AlIn2GaO6 [R3, #146], cell parameters taken from ScIn2GaO6 | vdW-DF2 | calculated smallest direct gap 1.438 eV
GeSi7C8 [P3m1, #156] | HSE06@PBE | calculated smallest direct gap 4.388 eV
YAlN2 [C2/m] | revTPSS | calculated smallest direct gap 1.933 eV
CdZn2Te3 [P3m1] | PBE | calculated smallest direct gap 0.749 eV
NaLaHf2O6 [I-42m, #121] | HSE06@PBE | calculated smallest direct gap 6.188 eV
Ag2HgSiO4 [Pc, #7], uniaxial strain ∥ [010]: +1.6% | HSE06 | calculated smallest direct gap 1.073 eV
ZnSe [P63mc], on the lattice of ZnS | HSE06@PBE | calculated smallest direct gap 2.903 eV [experiment: unstrained ZnSe (cubic, F-43m): band gap 2.8 eV]
AgCdVO4 [Pnma], -2.4% uniaxial strain along [001] | PBE | calculated smallest direct gap 1.954 eV
Mg2ZnO3 [I4/mmm, #139], ε_biax = +0.8% in the (001) plane | PBE0@PBE | calculated smallest direct gap 5.702 eV
TiSi2O6 [C2, #5] | PBE0 | calculated smallest direct gap 6.855 eV
ZrSnS4, sheet, +1.6% uniaxial strain in its plane, at right angles to a shortest lattice vector | LDA | calculated smallest direct gap 0.664 eV
Na2AuP [Cmcm, #63], uniaxial strain ∥ [001]: +1% | GW (G0W0 from PBE) | calculated smallest direct gap 0.582 eV
InGaPAs [P3m1, #156], ε_biax = -2.4% in the (0001) plane | HSE03 | calculated smallest direct gap 0.565 eV
WSSe [R3m] | PBE0@PBE | calculated smallest direct gap 3.038 eV [experiment: WSSe (alloy, P63/mmc): optical gap 1.77 eV (1 layer, micro-photoluminescence peak)]
Ge2SnN4 [Pm] | HSE06@PBE | calculated smallest direct gap 2.424 eV
HfSeTe, nanosheet, biaxial strain ε∥ = +4.8% | LDA | calculated smallest direct gap 0.703 eV
hexagonal Na3Sb [P63/mmc] | GW (G0W0 from PBEsol) | calculated smallest direct gap 1.018 eV [experiment: band gap 1.1 eV (hexagonal, Na3As type, n-type)]
hafnium titanate (HfTiO4) [C2/m, #12], (010) biaxial strain, ε∥ = +3%, ε⊥ = 0 | PBE | calculated smallest direct gap 2.817 eV
InAl2N3 [Immm, #71], cell parameters taken from GaAl2N3 | GW (G0W0 from PBE) | calculated smallest direct gap 4.548 eV
K3Au3Sb2 [R-3m] | PBE | calculated smallest direct gap 1.104 eV
ZnAl2ZrN4 [Pm, #6] | HSE06@PBE | calculated smallest direct gap 3.828 eV
W2Mo2S5Se3 [Pm, #6], uniaxially strained by +2.4% along [100], zero transverse strain | GFN1-xTB (tight binding) | calculated smallest direct gap 1.334 eV
Pb2SiN2Cl2 [C2/m] | optB86b-vdW | calculated smallest direct gap 2.255 eV
CsSnClI2 [Pmmm, #47] | PBE0 | calculated smallest direct gap 2.925 eV
lead bromide (PbBr2) [Cmce, #64], (001) biaxial strain, ε∥ = +3%, ε⊥ = 0 | rev-vdW-DF2 | calculated smallest direct gap 2.537 eV [experiment: unstrained PbBr2 (Pnma): band gap 4.1 eV (8 K, two-photon excitation spectroscopy)]
Pb3ZrTi2O9 [P4mm, #99], uniaxial strain ∥ [001]: -1% | PW91 | calculated smallest direct gap 1.822 eV
beta-K2CO3 [C2/c], +1% uniaxial strain along [010] | r2SCAN+rVV10 | calculated smallest direct gap 4.537 eV
NbSe2Br2 [C2/m, #12] | HSE06@PBE | calculated smallest direct gap 1.274 eV
CdZnSSe [P3m1, #156], cell parameters taken from HgZnSSe | PBEsol+U | calculated smallest direct gap 0.537 eV [experiment: Cd0.5Zn0.5S0.5Se0.5 (wurtzite, P63mc): band gap 2.43 eV (film, 300 K, optical transmission)]
MoTeSe [R3m, #160] | r2SCAN+rVV10 | calculated smallest direct gap 1.363 eV
GeSn3O8 [C2/m, #12] | HSE03 | calculated smallest direct gap 2.097 eV
SiGeO4 [P1], at 4 GPa | r2SCAN | calculated smallest direct gap 4.948 eV